Calculated properties

## LiYC2N4 in Pbcn
HSE06 results
computed least direct gap: 4.90 eV
computed band gap with spin-orbit coupling: 4.85 eV

## MoBr2Cl2 in C2/m
r2SCAN+U+rVV10 results
computed least direct gap: 0.81 eV

## UCuTlS3 in Cmcm
HSE06 results
computed least direct gap: 2.24 eV

## cubic MoZnSr2O6
GW (G₀W₀@r2SCAN) results
computed least direct gap: 3.99 eV
quasiparticle weight at valence top: 0.76
quasiparticle weight at conduction bottom: 0.78
computed band gap with spin-orbit coupling: 3.71 eV
computed least direct gap with spin-orbit coupling: 3.99 eV
experimental value: MoZnSr2O6 (I4/m): band gap = 2.7 eV (powder, diffuse reflectance)

## C28H14Cl2N4 in P-1
r2SCAN+rVV10 results
computed least direct gap: 0.20 eV

## N2O14S3 in Cc
HSE06 results
computed least direct gap: 4.03 eV
computed band gap with spin-orbit coupling: 4.03 eV

## VInNa2F6 in P1
HSE06 results
computed least direct gap: 3.32 eV

## Na2NbBr6 in R-3
r2SCAN+rVV10 results
computed least direct gap: 0.43 eV

## Hf2N2S in Immm
HSE06 results
computed least direct gap: 3.20 eV
computed band gap with spin-orbit coupling: 3.20 eV
computed least direct gap with spin-orbit coupling: 3.20 eV

## MgIBr in P2_1/m
HSE06 results
computed least direct gap: 4.59 eV
computed band gap with spin-orbit coupling: 4.35 eV
computed least direct gap with spin-orbit coupling: 4.35 eV

## RuLi5O6 in C2/m
HSE06 results
computed least direct gap: 1.05 eV

## RaPa2N4 in Fd-3m
HSE06 results
computed least direct gap: 3.39 eV
computed band gap with spin-orbit coupling: 3.10 eV
computed least direct gap with spin-orbit coupling: 3.10 eV

## Zr2Ba3S7 in I4/mmm
HSE06 results
computed least direct gap: 1.58 eV
computed band gap with spin-orbit coupling: 1.23 eV
experimental value: Zr2Ba3S7 (P42/mnm): band gap = 1.28 eV (single crystal, 295 K, photoluminescence peak)

## Ca5P4 in Cmce
HSE06 results
computed least direct gap: 1.74 eV
computed band gap with spin-orbit coupling: 1.29 eV

## Al4SrSb2O12 in I4/m
HSE06 results
computed least direct gap: 5.30 eV
computed band gap with spin-orbit coupling: 5.30 eV
computed least direct gap with spin-orbit coupling: 5.30 eV

## ordered HfI1.5Br1.5 in P-62m
r2SCAN+rVV10 results
computed least direct gap: 0.33 eV
computed band gap with spin-orbit coupling: 0.13 eV